Computed values

When As2 Ni4 Yb1 (P4_2/mnm, No. 136) is calculated with r2SCAN meta-GGA, the unit-cell edge length a is 7.209 Å, the unit cell dimension c is 3.700 Å, the theoretical density is 9.630 g cm⁻³, the nearest-neighbor distance averaged over all atoms is 2.439 Å and the separation of the closest pair of atoms is 2.369 Å. When it is measured, a = 7.204, c = 3.751 Å (powder X-ray diffraction).
We ran r2SCAN+D3(BJ) on Hf3 S2 Se8 Ta2 (P1, No. 1) and found that its unit-cell edge length a is 3.608 Å, its lattice constant b is 8.855 Å and its unit cell dimension c is 11.34 Å.
When Li2 Rb2 Se1 Te1 (P4mm, No. 99) is calculated with DFT (PBEsol), the unit-cell edge length a is 4.727 Å, the unit cell dimension c is 7.683 Å, the theoretical density is 3.786 g cm⁻³, the nearest-neighbor distance averaged over all atoms is 2.986 Å and the average distance from Se to its 4 nearest neighbors is 2.711 Å.
We ran HSE06 hybrid DFT on Cd4HgS3Te2 (Cm) and found that its unit-cell edge length a is 14.45 Å, its lattice constant b is 4.358 Å, its unit cell dimension c is 10.64 Å, its theoretical density is 5.724 g cm⁻³, its nearest-neighbor distance averaged over all atoms is 2.609 Å and its lattice angle β of the conventional cell is 119.9 °.
When monoclinic YbHO2 is calculated with r2SCAN meta-GGA, the unit-cell edge length a is 4.228 Å, the lattice constant b is 3.531 Å, the unit cell dimension c is 5.808 Å, the theoretical density is 8.364 g cm⁻³, the nearest-neighbor distance averaged over all atoms is 1.587 Å and the lattice angle β of the conventional cell is 109.3 °. Experimentally, it has a = 5.87, b = 3.58, c = 4.27 Å (on the paper's own axes).
When C(N) in Ca2 In1 Ir1 N1 (P4/mmm, No. 123) (1 of 6 replaced) is calculated with r2SCAN meta-GGA, the unit-cell edge length a is 5.120 Å, the unit cell dimension c is 3.812 Å, the average distance from the dopant site to its 2 nearest neighbors is 1.877 Å and the lattice volume change on a per-atom basis is 0.394 %.
When Li(Si) (site 4 of 8) in 24R-silicon carbide (3.12% Li doping) is calculated with r2SCAN meta-GGA, the unit-cell edge length a is 3.086 Å, the unit cell dimension c is 60.59 Å, the average distance from the dopant site to its 4 nearest neighbors is 2.091 Å and the lattice volume change on a per-atom basis is 0.759 %.
We ran r2SCAN meta-GGA on Mo2 V1 (C2/m, No. 12) and found that its unit-cell edge length a is 9.274 Å, its lattice constant b is 4.363 Å, its unit cell dimension c is 5.343 Å, its theoretical density is 9.093 g cm⁻³, its nearest-neighbor distance averaged over all atoms is 2.649 Å and its lattice angle β of the conventional cell is 124.9 °.
When Zn(Cd) in Al1 Cd1 Sb1 Te1 (R3m, No. 160) (1 of 7 replaced) is calculated with r2SCAN meta-GGA, the unit-cell edge length a is 4.447 Å, the unit cell dimension c is 22.10 Å, the average distance from the dopant site to its 4 nearest neighbors is 2.660 Å and the lattice volume change on a per-atom basis is -1.389 %.
We ran DFT (PBEsol) on vanadium at the zinc position in ZnSiO3 (zinc metasilicate) (Ibam, No. 72) (1 of 8 replaced) and found that its unit-cell edge length a is 9.377 Å, its lattice constant b is 10.81 Å, its unit cell dimension c is 5.524 Å, its average distance from the dopant site to its 4 nearest neighbors is 1.984 Å and its lattice volume change on a per-atom basis is 0.052 %.
We ran r2SCAN meta-GGA on Mg2La3Au3Sn (Amm2) and found that its unit-cell edge length a is 4.360 Å, its lattice constant b is 13.25 Å, its unit cell dimension c is 7.891 Å, its theoretical density is 8.556 g cm⁻³, its nearest-neighbor distance averaged over all atoms is 2.967 Å and its separation of the closest pair of atoms is 2.787 Å.
When Br(Cl) (site 1 of 2) in Au1 Cl2 Cs4 H1 (P2/m, No. 10) (1 of 8 replaced) is calculated with HSE06 hybrid DFT, the unit-cell edge length a is 8.662 Å, the lattice constant b is 4.977 Å, the unit cell dimension c is 8.647 Å, the average distance from the dopant site to its 6 nearest neighbors is 3.686 Å and the lattice volume change on a per-atom basis is 0.661 %.
We ran r2SCAN meta-GGA on Ni(Co) in Co1 Ga1 Pd1 Ti1 (F-43m, No. 216) (1 of 8 replaced) and found that its unit-cell edge length a is 6.050 Å, its average distance from the dopant site to its 8 nearest neighbors is 2.608 Å and its lattice volume change on a per-atom basis is -0.122 %.
We ran r2SCAN meta-GGA on Mn1 Ni7 (Fm-3m, No. 225) and found that its unit-cell edge length a is 7.024 Å.
When Bi(Sn) in Cu2 Hg1 Se4 Sn1 (Pmn2_1, No. 31) (1 of 4 replaced) is calculated with DFT (PBEsol), the unit-cell edge length a is 8.193 Å, the lattice constant b is 7.047 Å, the unit cell dimension c is 6.759 Å, the average distance from the dopant site to its 4 nearest neighbors is 2.793 Å and the lattice volume change on a per-atom basis is 1.133 %.
We ran DFT (PBEsol) on a sheet of Sc2CF2 and found that its unit-cell edge length a is 3.246 Å and its z_max − z_min of the atomic positions is 4.780 Å.